Crystal  Space group  System  Theory  Remark  Result  experiment
NaSr2AgCl6  R3  -  DFT-r2SCAN  -  electron band mass 0.46 m0  -
InGa2NSb2  Cm  -  DFT-HSE06  -  density of electronic states g(E) within roughly 0.2 eV on either side of the Fermi level 0.088 states/eV per atom  -
TiIrGe  P-6m2  -  DFT-HSE06  -  density of electronic states g(E) within roughly 0.2 eV on either side of the Fermi level 0.521 states/eV per atom; Fermi velocity averaged over the Fermi surface 5.397 10⁵ m/s  -
BaZn2O3  Immm  -  rigid-ion Morse (force field)  doubtful: it relaxed to a cell whose proportions differ from the given one's by over 8%  volume per atom 12.9 Å³ per atom  -
MnInGaTe4  I-4  on the lattice of MgInGaTe4  PBEsol+DMFT  -  largest long-lived d-shell local moment in the paramagnetic state 4.774 Bohr magnetons; largest unscreened (instantaneous) d-shell local moment 4.799 Bohr magnetons  -
titanium monoselenide (TiSe)  P6_3/mmc  uniaxially strained by +0.5% along [0001]  PBEsol+D3(BJ)  -  density of electronic states g(E) within roughly 0.2 eV on either side of the Fermi level 0.486 states/eV per atom; Fermi velocity averaged over the Fermi surface 2.566 10⁵ m/s; E_strain 0.283 meV per atom; σ_uniaxial (tensile > 0) 1.136 GPa  -
ZrMoS3Te  P3m1  -  DFT-PBEsol  -  net magnetic moment μ 0.00 μB/atom  -
chalcopyrite zinc germanium arsenide  -  -  DFT (LDA)  -  volume per atom 21.7 Å³ per atom  volume = 22.40 Å³/atom (diffraction)
HfTiNi2Si8  P2/m  -  HSEsol+SOC  -  density of electronic states g(E) within roughly 0.4 eV on either side of the Fermi level 0.260 states/eV per atom; formation energy referenced to the R-3m phases of TiNiSi4 and HfNiSi4 8.745 meV per atom  -
AgInSiSe4  I-4  -  PET-OMat-S (machine-learned potential)  -  K0 27 GPa  -
Ca2ZnTe3  P-3m1  -  r2SCAN+D4  -  lowest optical phonon frequency at Γ (imaginary shown as negative) 33.04 cm^-1; relative permittivity εr (electronic contribution, averaged over directions) 7.813; zero-frequency electronic refractive index (directional average) 2.795  -
LaRh2PdB  P4/mmm  -  DFT-r2SCAN  -  a-axis length 4.274 Å; lattice parameter c 4.314 Å; crystallographic density Dx 9.731 g/cm^3; average nearest-neighbour interatomic distance 2.318 Å; mean nearest-neighbour (NN) distance of palladium for a coordination number of 2 2.157 Å  -